We ran LDA on Ga3AlAs3Sb (space group P3m1) and found that its volume is 24.0 Å³/atom.

When La3FeAl2O9 (space group No. 123) (uniaxially strained by -2% along [001]) is calculated with PBEsol, the density of states within about 0.4 eV of the Fermi level is 0.197 states/eV per atom, the spin polarisation near the Fermi level is -65.22 %, the largest spin moment on one atom is 2.174 μB, the energy relative to the unstrained cell is 4.475 meV/atom and the uniaxial stress, positive in tension is -6.315 GPa.

When a 2D form of NbWSe4 (ε_biax = +0.5% in plane) is calculated with SevenNet-l3i5 (machine-learned potential), the energy relative to the unstrained cell is 0.576 meV/atom and the mean in-plane stress, positive in tension is 0.552 N/m.

We ran LDA on hafnium ditelluride (HfTe2) (space group No. 164) (remark: without LO-TO splitting) and found that its highest zone-center phonon frequency is 186 cm-1.

When MgB2TiO6 (space group R-3) (+0.8% biaxial strain in the (11-20) plane) is calculated with PBE, the volume is 9.5 Å³/atom.

We ran PBEsol on ZnGeTi2O6 (space group No. 146) (-1% isotropic strain within the (0001) plane) and found that its mean electron effective mass is 1.77 m_e.

When SnSi5 (space group No. 156) (+1.2% isotropic strain within the (0001) plane) is calculated with TPSS, the calculated smallest direct gap is 0.394 eV.

We ran PBEsol on CsCl-type LaCd (remark: without LO-TO splitting) and found that its highest zone-center phonon frequency is 104 cm-1.

When hexagonal tungsten mononitride (space group No. 187) (+1% isotropic strain within the (0001) plane) is calculated with PBEsol, the density of states within about 0.2 eV of the Fermi level is 0.492 states/eV per atom, the mean Fermi velocity is 7.258 10⁵ m/s, the energy relative to the unstrained cell is 4.294 meV/atom and the mean in-plane stress, positive in tension is 6.651 GPa.

When TiMo3Ge8 (space group No. 6) (uniaxially strained by -3% along [100]) is calculated with AM05, the density of states within about 0.4 eV of the Fermi level is 0.375 states/eV per atom.

When InGa5P3As3 (space group No. 156) (pressure: 3 GPa) is calculated with WC, the hole mass (harmonic mean over directions) is 0.121 m_e.

We ran LDA on PbSnO2 (space group No. 99) and found that its hole mass (harmonic mean over directions) is 1.979 m_e.

We ran LDA on BaCuP (space group No. 194) (+1% uniaxial deformation along [0001], cell otherwise fixed) and found that its density of states within about 0.2 eV of the Fermi level is 0.236 states/eV per atom, its energy relative to the unstrained cell is 0.780 meV/atom and its uniaxial stress, positive in tension is 1.123 GPa.

We ran PBEsol on Na2Fe3P2Cl2 (space group No. 15) and found that its density is 3.695 g/cm³, its mean distance to the nearest neighbour is 2.403 Å, its lattice constant a is 5.227 Å, its lattice constant b is 25.98 Å, its lattice constant c is 5.261 Å and its β of the conventional cell is 119.4 °.

We ran PBE+rVV10L on a 2D form of Ti2Cl3Br3 (ε_biax = +1% in plane) and found that its net magnetic moment is 0.25 μB/atom.

We ran PET-OMat-S (machine-learned potential) on Fe2TiO4 (space group Fd-3m) and found that its volume is 11.5 Å³/atom. When it is measured, the volume is 11.14 Å³/atom (diffraction).

When CdSnO2 (space group No. 99) (pressure: 1.5 GPa) is calculated with LDA (remark: doubtful: the gap is so narrow that the bands may be inverted), the mean electron effective mass is 0.31 m_e.

We ran GW (G₀W₀@PBE) on hexagonal lanthanum chloride (+3.6% isotropic strain within the (0001) plane) and found that its calculated smallest direct gap is 6.921 eV. When unstrained LaCl3 (P63/m) is measured, the optical gap is 6.53 eV (10 K, luminescence excitation spectrum).

When LaLuAl2O6 (space group No. 44) is calculated with PBE0@PBE, the calculated smallest direct gap is 7.093 eV.

When germanium diselenide (GeSe2) (space group No. 164) is calculated with PBE+D3(BJ), the density of states within about 0.2 eV of the Fermi level is 0.283 states/eV per atom, the mean Fermi velocity is 3.294 10⁵ m/s, the shear modulus (Hill average) is 17.33 GPa, the Young's modulus (Hill average) is 44.88 GPa, the elastic constant C11 is 107.1 GPa and the elastic constant C12 is 40.50 GPa. Experiment gives GeSe2 (amorphous) a shear modulus of 10 GPa and a Young's modulus of 27.5 GPa.

We ran PBE+U on Tl3BiV2O8 (space group No. 164) and found that its formation energy is -1.84 eV/atom.

We ran LDA on rhombohedral rubidium germanium iodide and found that its lowest optical phonon at the zone centre (negative if imaginary) is 22.83 cm⁻¹.

When Cd6SeSTe4 (space group No. 143) (+2.4% uniaxial deformation along [1-100], cell otherwise fixed) is calculated with LDA, the calculated smallest direct gap is 0.241 eV.

When Al2B2N3P (space group No. 156) is calculated with PBEsol, the volume is 9.8 Å³/atom.